We ran r2SCAN on orthorhombic Be2FeB2 in Pnnm and found that its average volume per atom is 8 Å^3/atom.
We ran r²SCAN+rVV10 on trigonal ordered In0.5Ga1.5S3 in P-31m and found that its average volume per atom is 20 Å^3/atom.
We ran r2SCAN on tetragonal CuNb2B2 in P4/mbm (spin-unpolarized) and found that its average volume per atom is 11 Å^3/atom.
When monoclinic RuTiTeO7 in C2 is calculated with r²SCAN+rVV10, the average volume per atom is 11 Å^3/atom.
When SrW5Si3 in I4/mmm is calculated with r2SCAN, the average volume per atom is 18 Å^3/atom.
We ran r2SCAN on orthorhombic TaSiO4 in Pmma and found that its average volume per atom is 13 Å^3/atom.
We ran r²SCAN+rVV10 on orthorhombic SrC2 in Cmce and found that its average volume per atom is 19 Å^3/atom. Measurements on SrC2 (I4/mmm) find a volume of 19.09 Å³/atom (diffraction).
We ran r²SCANh on triclinic Ca4HfSi4O14·5H2O in P1 and found that its average volume per atom is 10 Å^3/atom.
When monoclinic TiFeO3 in Cc is calculated with r²SCAN+U, the average volume per atom is 11 Å^3/atom. As measured, TiFeO3 (R-3) has a volume of 10.53 Å³/atom (diffraction).
When rhombohedral MgSiN2 in R-3m is calculated with r2SCAN, the average volume per atom is 8 Å^3/atom.
We ran r2SCAN on tetragonal IrCo2Mn in P4/nmm and found that its average volume per atom is 12 Å^3/atom.
We ran PBEsol on tetragonal In2CuNiCo2Ti2 in P-4m2 and found that its average volume per atom is 14 Å^3/atom.
When Be2GeON2 in P21 is calculated with r2SCAN, the average volume per atom is 9 Å^3/atom.
We ran r²SCAN+rVV10 on AgRuS3 in P21 and found that its average volume per atom is 17 Å^3/atom.
When hexagonal NiLa3BSe7 in P63 is calculated with r2SCAN, the average volume per atom is 24 Å^3/atom.
When orthorhombic Ag2Sr2O3 in Fdd2 is calculated with HSE06, the average volume per atom is 18 Å^3/atom.
When monoclinic WMn2O7 in C2/c is calculated with r²SCAN+U+rVV10, the average volume per atom is 10 Å^3/atom.
We ran r2SCAN on rhombohedral SnZnCaN2 in R-3m and found that its average volume per atom is 16 Å^3/atom.
We ran r2SCAN on monoclinic WZn3PrN5 in P21 and found that its average volume per atom is 14 Å^3/atom.
When Ca2MgO3 in Pmn21 is calculated with r2SCAN, the average volume per atom is 13 Å^3/atom.
When monoclinic InScZnSe4 in P21/m is calculated with r²SCAN+rVV10, the average volume per atom is 26 Å^3/atom.
When monoclinic Nb2TaTe5 in C2/m is calculated with rev-vdW-DF2, the average volume per atom is 26 Å^3/atom.
We ran r2SCAN on trigonal GeS2 in P-3m1 and found that its average volume per atom is 21 Å^3/atom. Experiment gives GeS2 (I-42d) a volume of 22.88 Å³/atom (diffraction).
When orthorhombic AlInZn3N4 in Pnma is calculated with r2SCAN, the average volume per atom is 12 Å^3/atom.